Simulation summary

the hafnium zirconium oxide HfZrO4 (P-4m2, tetragonal) (biaxially strained by +3% in the (001) plane) was studied in PET-OMat-S+D3(BJ) (machine-learned potential), where its volume equals 11.7 Å³ per atom. Within r²SCAN+D3(BJ), TiSnS4 (Cm) (-1% biaxial strain in the (100) plane) is found to have a volume of 21.1 Å³ per atom. marcasite-type RuSb2 was studied in PBEsol, where its volume equals 21.0 Å³ per atom. When it is measured, the volume is 21.05 Å³/atom (diffraction). the magnesium titanium oxide MgTiO3 (P4mm, tetragonal) was studied in PBE+U, where its volume equals 13.0 Å³ per atom. When MgTiO3 (R-3) is measured, the volume is 10.25 Å³/atom (diffraction). Co3Pt2Pd intermetallic (P4/mmm, tetragonal) (+0.8% uniaxial strain parallel to [110]) was studied in EAM (force field), where its volume equals 13.0 Å³ per atom. Within PBEsol, the vanadium iridium niobium oxide VIr2NbO8 (Pm, monoclinic) is found to have a volume of 10.7 Å³ per atom. SnSi4Ge5 (I-4m2, tetragonal) was studied in SCAN, where its volume equals 22.6 Å³ per atom. Within PBE+D3, Ge5Sn3 (P3m1) (-2% biaxial strain in the (11-20) plane) is found to have a volume of 27.5 Å³ per atom. Within PBEsol, the strontium tin zirconium oxide SrSnZr2O6 (P4/mmm, tetragonal) is found to have a volume of 14.1 Å³ per atom. the tungsten molybdenum oxide W2MoO9 (Cmmm, orthorhombic) was studied in LDA, where its volume equals 13.5 Å³ per atom. Within LDA, bcc Co is found to have a volume of 10.3 Å³ per atom. In experiments on Co (Fm-3m), the volume is 11.13 Å³/atom (diffraction). Within PET-MAD-S 1.6 (machine-learned potential), lonsdaleite Ge is found to have a volume of 23.0 Å³ per atom. As measured, Ge (Fd-3m) has a volume of 22.63 Å³/atom (298 K, diffraction).